NdOsO4 (Pna21): calculated and measured properties

Volume. Calculations give 12.91 Å³/atom with r²SCAN. Measurements give 12.82 Å³/atom (diffraction).